First-principles data

Crystal & Space group & Method & Bulk elastic modulus [GPa] & measured \\
\hline
MgAgAs-type hafnium nickel tin & - & GGA-PBE & 127 & - \\
B2 YMg & - & MS2 & 46 & bulk modulus 42 GPa (Voigt average from measured stiffnesses) \\
rock-salt YbSe & Fm-3m & BEEF-vdW & 43 & bulk modulus 61 GPa (powder, high-pressure X-ray diffraction) \\
rhodium & No. 225 & rVV10 & 243 & bulk modulus 282 GPa (298 K) \\